Computed values

C15H16N2S (P-1) by r2SCAN+rVV10 → electrons per atom (filled shells, C 2p) 2.8, band centre from the valence band top (filled shells, C 2p) -4.77 eV, electrons per atom (filled shells, H 1s) 0.6, band centre from the valence band top (filled shells, H 1s) -5.57 eV, electrons per atom (filled shells, N 2p) 3.7, band centre from the valence band top (filled shells, N 2p) -6.07 eV
VBe12 (I4/mmm) by r2SCAN → elastic constant (C11) 381 GPa, elastic constant (C12) -5.6 GPa, elastic constant (C13) 25.5 GPa, elastic constant (C33) 336 GPa, elastic constant (C44) 150 GPa, elastic constant (C66) 128 GPa
Zr2Li6O7 (C2/c) by r2SCAN → elastic constant (C11) 227 GPa, elastic constant (C12) 71.2 GPa, elastic constant (C13) 60.8 GPa, elastic constant (C22) 224 GPa, elastic constant (C23) 61.1 GPa, elastic constant (C33) 220 GPa
Na3AuS2 (R-3c) by r2SCAN → field gradient Vzz (Na) 0.56 ×10²¹ V/m², field gradient's asymmetry (Na) 0.24, quadrupole coupling size (Na) 1.40 MHz, highest NQR line (Na) 0.708 MHz, field gradient Vzz (S) 10.1 ×10²¹ V/m², field gradient's asymmetry (S) 0.00
CrCa2SbO6 (P2_1/m) by HSE06 → sizes of the largest moments within atomic spheres (Cr) 2.45 μB; vs lab value: CrCa2SbO6 (P21/c): ordered moment 2.564 μB (for Cr, 2 K, neutron powder diffraction)
Al3AuRhNiZr3 (P-6) by r2SCAN → calculated band gap with spin-orbit coupling 0.00 eV
C8H16N6NiO4 (P2_1/c) by r2SCAN+rVV10 → electrons per atom (filled shells, Ni 3d) 8.5, band centre from the valence band top (filled shells, Ni 3d) -1.33 eV, electrons per atom (filled shells, C 2p) 2.3, band centre from the valence band top (filled shells, C 2p) -6.88 eV, electrons per atom (filled shells, O 2p) 4.1, band centre from the valence band top (filled shells, O 2p) -5.78 eV
C11H6Cl2FN (P-1) by r2SCAN+rVV10 → nearest neighbours (C–H) 1.08 Å, nearest neighbours (C–N) 1.31 Å, nearest neighbours (C–F) 1.35 Å, nearest neighbours (C–C) 1.38 Å, nearest neighbours (C–Cl) 1.73 Å
Zn3Ir2Y2 (C2/m) by r2SCAN → energy of formation -0.65 eV/atom
Bi2AlK3 (Ibam) by r2SCAN+rVV10 → nearest neighbours (Al–Bi) 2.83 Å, nearest neighbours (K–Bi) 3.50 Å
ZnGa6Al2 (P-6m2) by r2SCAN → interband ε2 (0.5 eV) 307, interband ε2 (0.75 eV) 138, interband ε2 (1 eV) 74, interband ε2 (1.25 eV) 47, interband ε2 (1.5 eV) 29, interband ε2 (2 eV) 12
Pu3PaK4S8 (R-3m) by r2SCAN+rVV10 → mean Bader basin volume (K) 21.0 Å³, mean Bader basin volume (Pa) 20.7 Å³, mean Bader basin volume (Pu) 21.4 Å³, mean Bader basin volume (S) 32.6 Å³